Simulation summary

| crystal | symmetry | theory | result | experiment |
|---|---|---|---|---|
| NaAsSe2 | Pbca | vdW-DF-cx | volume 26 Å³/atom | volume = 26.13 Å³/atom (diffraction) |
| Eu1 Ge1 K1 S4 | P21, no. 4 | GGA-PBE | lattice constant a 6.728 Å; lattice constant b 6.756 Å; lattice constant c 8.796 Å; cell angle β 107.14 degrees | - |
| Ca1 Ir1 O3 | Cmcm, no. 63 | rVV10 | formation energy -1.9 eV/atom | - |
| scheelite SrWO4 | - | BEEF-vdW, with its ensemble's spread | formation energy -2.7 eV/atom | formation enthalpy = -1639 kJ/mol (298 K, Barin's thermochemical tables) |